First-principles data

With TPSS, we obtain for L11 NiCu in R-3m, no. 166 a mean Fermi velocity of 3.688 10⁵ m/s.
Calculations on Ni₅AuZn₆ in Pmmm, no. 47 ((100) biaxial strain, ε = +1%) with GGA-PBEsol yield a longest distance from Zn to its first shell of neighbours of 2.917 Å and a strain normal to the (100) plane of -1.508 %.
With PET-OMat-S (machine-learned potential), we obtain for ordered Cd₀.₂₅Mg₀.₂₅Zn₀.₅Se in P-42m, no. 111 ((110) biaxial strain, ε = +1.6%) a volume of 26.5 Å³ per atom.
Calculations on WZrSSe₃ in P3m1, no. 156 with GGA-PBE (remark: doubtful) yield a density of states within about 0.2 eV of the Fermi level of 0.183 states/eV per atom.
Calculations on ordered Ba₀.₅Ca₀.₅HfO₃ in I4mm, no. 107 with MACE-MPA-0 (machine-learned potential) yield a formation energy of -3.48 eV per atom.
With PW91+U, we obtain for ErHF in F-43m, no. 216 (under 12 GPa) a density of states within about 0.2 eV of the Fermi level of 2.044 states/eV per atom, a mean Fermi velocity of 0.223 10⁵ m/s, a spin polarisation near the Fermi level of -98.12 % and a largest spin moment on one atom of 2.247 μB.
With optB88-vdW, we obtain for AgCrSeTe in R3m, no. 160 ((0001) biaxial strain, ε = +3%) a density of states within about 0.2 eV of the Fermi level of 0.499 states/eV per atom, a mean Fermi velocity of 3.110 10⁵ m/s, a spin polarisation near the Fermi level of 99.76 %, a largest spin moment on one atom of 3.203 μB, an energy relative to the unstrained cell of 10.11 meV/atom and a mean in-plane stress, positive in tension of 1.972 GPa.
Experiment gives SiC (R3m) a volume of 10.33 Å³/atom (diffraction). With rSCAN, we obtain for silicon carbide in Iba2, no. 45 a volume of 10.0 Å³ per atom.
Experiment gives YAlO3 (P63/mmc) a volume of 12.34 Å³/atom (diffraction). With SevenNet-0 (machine-learned potential), we obtain for YAlO3 in R-3 a volume of 11.6 Å³ per atom.
Experiment gives SrRuO3 (orthorhombic perovskite, Pnma) a saturation moment per atom of 0.32 μB (single crystal, magnetization). Calculations on cubic perovskite SRO with GGA-PBEsol yield a magnetic moment of 0.29 μB per atom.
With r2SCANh, we obtain for LaBiAl2O6 in R32 a calculated band gap of 3.90 eV.
Calculations on TiNbCo2 in Pmm2 with SevenNet-0 (machine-learned potential) (remark: without LO-TO splitting) yield a highest zone-center phonon of 202 cm⁻¹.
With WC, we obtain for YCd in Pm-3m, no. 221 (remark: doubtful: the average over energy may be far from the value at the Fermi level itself, and can even change the other way) a density of states within about 0.2 eV of the Fermi level of 1.142 states/eV per atom.
Calculations on silver cobalt oxide in P4/mmm, no. 123 (under 8 GPa) with GGA-PBE (remark: not the ground state) yield a density of states within about 0.2 eV of the Fermi level of 1.024 states/eV per atom, a mean Fermi velocity of 2.354 10⁵ m/s, a spin polarisation near the Fermi level of -66.38 % and a largest spin moment on one atom of 2.581 μB.
With HSE06@PBE, we obtain for MgCdHgSe₃ in P3m1, no. 156 ((11-20) biaxial strain, ε = +1.6%) a calculated band gap of 0.92 eV.
With GGA-PBE, we obtain for CoSi in Fm-3m a density of states within about 0.2 eV of the Fermi level of 0.754 states/eV per atom and an energy relative to the P213 structure of 708.4 meV/atom.
Calculations on ordered W₀.₅Mo₀.₅Se₂ in P-6m2, no. 187 with r2SCAN+rVV10 yield a volume of 20.8 Å³ per atom.
With MACE-MPA-0 (machine-learned potential), we obtain for Y₂ScAlO₆ in P4/mmm, no. 123 a bulk modulus of 172 GPa.
When unstrained Ni2P (P-62m) is measured, the volume is 11.17 Å³/atom (diffraction). With MACE-MPA-0 (machine-learned potential), we obtain for Ni2P in P-62m (-1.2% uniaxial strain along [0001]) a volume of 11.1 Å³ per atom.
Calculations on Al2PAs in R3m (-1% biaxial strain in the (0001) plane) with GGA-PBEsol (remark: without LO-TO splitting) yield a highest zone-center phonon of 421 cm⁻¹.
With LDA, we obtain for AlB3N4 in Imm2 (at 3 GPa) an electron effective mass of 0.51 electron masses.
Calculations on WMoTe4 in P-6m2 (+1.6% biaxial strain in the (0001) plane) with rev-vdW-DF2 yield a lattice constant a of 3.607 Å, a lattice constant c of 13.99 Å, a density of 8.328 g/cm³, a mean distance to the nearest neighbour of 2.751 Å, a shortest distance from Mo to its first shell of neighbours of 2.749 Å and a longest distance from Mo to its first shell of neighbours of 2.749 Å.
Calculations on ZrTi5N6 in C2/m (+1.5% uniaxial strain along [100], other dimensions held) with MS2 yield a density of states within about 0.4 eV of the Fermi level of 0.408 states/eV per atom.
Calculations on 3R-MoSSe in R3m, no. 160 (under uniaxial strain of +2% in the [11-20] direction) with SevenNet-l3i5+D3(BJ) (machine-learned potential) yield an energy relative to the unstrained cell of 2.826 meV/atom and a uniaxial stress, positive in tension of 2.453 GPa.